{"formula": "rhombohedral La₂MnNiO₆", "sg": "R-3", "xc": "r²SCAN", "total magnetic moment per atom [μB per atom]": 0.50, "measured": "La2MnNiO6 (P21/c): saturation moment per atom 0.424 μB (polycrystal, magnetisation at 5 K and 5 T)"}
{"formula": "rhombohedral CsGeI₃", "sg": "R3m", "xc": "HSE", "a_cubic (HSE06) [Å]": 5.955, "lowest polar-mode frequency ω calculated with HSE06 [cm⁻¹, negative if imaginary]": -107, "maximum ferroelectric well depth (HSE06) [meV per formula unit]": 120.7, "electric polarization P at the bottom of the polar well from the HSE06 hybrid functional [μC/cm2]": 30.7, "HSE06 effective charge Z* of the polar mode [e]": 9.13}